Simulation summary

IrPt3Si4 in Pm by DFT (PBEsol) => V/N 14.7 A^3/atom
HfZrO3Te in #25 by DFT (PBEsol) => V/N 17.8 A^3/atom
TaMo3S5Te3 in Pm, -2.4% biaxial strain in the (001) plane by PBE+D3(BJ) => V/N 19.3 A^3/atom
SrCaPb2O6 in #123 by SevenNet-l3i5+D3(BJ) (machine-learned potential) => V/N 15.3 A^3/atom
CuZnO2 in #99 by rVV10 => V/N 12.5 A^3/atom
K2AgFeF6 in #225 by DFT (PBE) (remark: not the ground state) => V/N 16.5 A^3/atom
PdPtTe2 in #164, at 4 GPa by SevenNet-0 (machine-learned potential) => V/N 21.6 A^3/atom
InGaPSb in #156 by DFT (PBEsol) => V/N 27.0 A^3/atom
CuFeV4O12 in #2, uniaxial strain ε = -1% along [100] by CHGNet 0.3.0 (machine-learned potential) => V/N 13.3 A^3/atom
Mg2CdZnO4 in #156 by DFT (PBEsol) => V/N 12.9 A^3/atom
WRu in #187 by DFT (PBEsol) => V/N 14.5 A^3/atom
W4ZrN5 in #87, at 3 GPa by DFT (PBEsol) => V/N 10.5 A^3/atom
In2GaAl4P7 in Imm2, -1% biaxial strain in the (001) plane by DFT (PBE) => V/N 22.1 A^3/atom
InGaO3 in #155 by DFT-LDA => V/N 10.9 A^3/atom; vs lab value: InGaO3 (P63/mmc): volume 11.42 Å³/atom (diffraction)
V2CN in #164, FM ordering by DFT (PBEsol) => V/N 8.7 A^3/atom
Cd5Se2Te3 in R3m by DFT (PBE) => V/N 33.6 A^3/atom